Simulation summary

Sc2ZnSe (Cmcm) by r²SCAN → atomic volume 19.9 Å3/atom
MnCrB4 (P6/mmm, hexagonal), superlattice, 2/2 stacking by r²SCAN (remark: doubtful) → atomic volume 7.8 Å3/atom
SrPtSnSiGe (P4mm, tetragonal), superlattice, 1/1 stacking by PBEsol → atomic volume 21.2 Å3/atom
NaLiPbGeBr6 (R3, rhombohedral) by HSE06 → atomic volume 32.9 Å3/atom
Pt2CuIn (I4/mmm, tetragonal) by r²SCAN → atomic volume 15.5 Å3/atom
anti-ThCr2Si2-type Gd2BiO2 by HSE06 → atomic volume 20.9 Å3/atom
Ba4PbP (P4/mmm, tetragonal) by HSEsol → atomic volume 42.0 Å3/atom
TaMo4 (I4/m, tetragonal) by r²SCAN → atomic volume 16.1 Å3/atom
Mg4CoCu3 (P4/mmm, tetragonal) by PET-OMat-S (machine-learned potential) → atomic volume 15.1 Å3/atom
NiPtGe4 (P2/m, monoclinic), superlattice, 1/1 stacking by HISS → atomic volume 16.1 Å3/atom
wurtzite indium arsenide (P6_3mc, hexagonal) by GFN1-xTB (tight binding) → atomic volume 28.1 Å3/atom; vs experiment: InAs (F-43m): volume = 27.79 Å³/atom (diffraction)
Mg2Pd3Au3 (P2_1/m, monoclinic), superlattice, 2/2 stacking by EAM (force field) → atomic volume 17.1 Å3/atom
CaIrPtSi2 (P4/nmm, tetragonal) by r²SCAN → atomic volume 17.0 Å3/atom
CuPtAl3 (P2/m, monoclinic), superlattice, 1/1 stacking by HISS → atomic volume 15.3 Å3/atom
Hf2Zr2CN2 (P2, monoclinic), superlattice, 2/2 stacking by PET-MAD-S 1.6 (machine-learned potential) → atomic volume 13.9 Å3/atom
BaAuSi (P-6m2) by r²SCAN → atomic volume 27.2 Å3/atom
Zr4SiGe (P4/mbm), 2 + 2 superlattice by HSE06 → atomic volume 19.6 Å3/atom
RhSi (rhodium silicide) (Pnma, orthorhombic) by PBEsol → atomic volume 13.5 Å3/atom; vs experiment: RhSi (P21/c): volume = 13.04 Å³/atom (diffraction)
Ge2HfZrO6 (Pm, monoclinic), superlattice, 1/1 stacking by r²SCAN → atomic volume 14.1 Å3/atom
NbMoS4 (R3m, rhombohedral), superlattice, 2/2 stacking by r2SCAN+D3(BJ) → atomic volume 18.5 Å3/atom
Cu3Sn (I4/mmm, tetragonal) by vdW-DF-C09 → atomic volume 14.0 Å3/atom; vs experiment: Cu3Sn (Cmcm): volume = 14.29 Å³/atom (293 K, diffraction)
CsBaSb (P4/nmm, tetragonal) by PET-OMAD-S (machine-learned potential) → atomic volume 50.7 Å3/atom
Fe4MnCoPt2 (P-6m2, hexagonal), superlattice, 1/1 stacking by PBEsol (remark: doubtful) → atomic volume 12.2 Å3/atom
La2Ni2Sn2SiGe (Amm2, orthorhombic), superlattice, 1/1 stacking by r²SCAN → atomic volume 21.2 Å3/atom